{"formula": "Ti4GeSiC2", "sg": "P-6m2", "xc": "DFT (PBEsol)", "resistivity at 300 K [μΩ cm]": 16.9}
{"formula": "PbZr2GeS6Se2", "sg": "Cm", "xc": "r²SCAN+D3(BJ)", "formation energy [eV/atom]": -1.05}
{"formula": "YHOSe", "sg": "P21/m", "xc": "MACE-MPA-0 (machine-learned potential)", "volume [Å³/atom]": 17.2}
{"formula": "Ag6Mg2B", "sg": "Fm-3m", "xc": "DFT (r2SCAN)", "resistivity at 300 K [μΩ cm]": 18.8}
{"formula": "Cd2MgBeTe4", "sg": "P-42m", "case": "biaxially strained by +0.8% in the (001) plane", "xc": "DFT (r2SCAN)", "volume [Å³/atom]": 31.5}
{"formula": "delafossite copper indium oxide", "case": "sheared by +3.6% between the [11-20] and [1-100] axes", "xc": "PET-MAD-S 1.6 (machine-learned potential)", "lowest optical phonon at the zone centre (negative if imaginary) [cm⁻¹]": 122.8}
{"formula": "Ir3NaB", "sg": "P6/mmm", "xc": "mBEEF", "volume [Å³/atom]": 13.7}
{"formula": "Zn2SiO4-III", "sg": "Pnma", "case": "+1% biaxial strain in the (010) plane", "xc": "DFT (r2SCAN)", "volume [Å³/atom]": 12.5, "experimental value": "unstrained Zn2SiO4 (R-3): volume 12.46 Å³/atom (diffraction)"}
{"formula": "HfAuZn2", "sg": "Immm", "xc": "DFT (LDA)", "density of states within about 0.4 eV of the Fermi level [states/eV per atom]": 0.480}
{"formula": "IrSbP", "sg": "P2_1/c", "case": "biaxially strained by -3% in the (001) plane", "xc": "DFT (r2SCAN)", "remark": "doubtful", "mean electronic relative permittivity": 16.81, "long-wavelength refractive index (mean over directions)": 4.101}
{"formula": "A15 SnV3", "sg": "Pm-3n", "case": "-1.5% axial strain in the [110] direction", "xc": "GAM", "density of states within about 0.2 eV of the Fermi level [states/eV per atom]": 1.568, "energy relative to the unstrained cell [meV/atom]": 1.013, "uniaxial stress, positive in tension [GPa]": -1.372}
{"formula": "GaCd2Ag", "sg": "R3m", "case": "in the unit cell of AgZn2Ga", "xc": "DFT (PBEsol)", "remark": "without LO-TO splitting", "highest zone-center phonon [cm-1]": 260}
{"formula": "Ga3Y4Ag", "sg": "P4/mmm", "xc": "PET-OMat-S (machine-learned potential)", "shear modulus (Hill average) [GPa]": 26.75, "Young's modulus (Hill average) [GPa]": 70.35, "elastic constant C11 [GPa]": 113.6, "elastic constant C12 [GPa]": 18.74, "elastic constant C13 [GPa]": 57.37, "elastic constant C33 [GPa]": 76.41}
{"formula": "HgCsBrI2", "sg": "P2_1/m", "xc": "DFT (PBEsol)", "volume [Å³/atom]": 44.5}
{"formula": "TiPdGe", "sg": "P-6m2", "xc": "DFT (r2SCAN)", "volume [Å³/atom]": 15.3, "experimental value": "TiPdGe (P-62m): volume 15.52 Å³/atom (293 K, diffraction)"}
{"formula": "Ag2MgCa", "sg": "C2/m", "xc": "PET-OMat-S (machine-learned potential)", "highest zone-centre vibration of the computed cell [cm⁻¹]": 228.5}
{"formula": "trilithium niobate", "sg": "C2/m", "xc": "DFT (PBEsol)", "calculated band gap [eV]": 2.36}
{"formula": "Bi2BeCs4", "sg": "R-3m", "xc": "PET-OMat-S (machine-learned potential)", "formation energy [eV/atom]": -0.27}
{"formula": "TaBTe", "sg": "R-3m", "xc": "r²SCAN+D3(BJ)", "remark": "without LO-TO splitting", "highest zone-center phonon [cm-1]": 588}
{"formula": "ZnN2F2", "sg": "C2/m", "xc": "PBEsol+D3", "remark": "doubtful: the cell isn't fully relaxed", "formation energy [eV/atom]": -1.45}
{"formula": "GaSc5N6", "sg": "P2/m", "xc": "r²SCAN0", "calculated band gap [eV]": 2.30}
{"formula": "D0a Cu3Ti", "case": "-3% strain along [010], no Poisson relaxation", "xc": "EAM (force field)", "energy relative to the unstrained cell [meV/atom]": 3.917, "uniaxial stress, positive in tension [GPa]": -3.434}
{"formula": "InZnIrZr", "sg": "F-43m", "case": "+1% axial strain in the [110] direction", "xc": "optB88-vdW", "calculated band gap [eV]": 0.00}
{"formula": "AlIn5N4As2", "sg": "P3m1", "xc": "PET-OMat-S (machine-learned potential)", "shear modulus (Hill average) [GPa]": 24.60, "Young's modulus (Hill average) [GPa]": 67.19, "elastic constant C11 [GPa]": 105.9, "elastic constant C12 [GPa]": 65.91, "elastic constant C13 [GPa]": 64.97, "elastic constant C33 [GPa]": 157.8}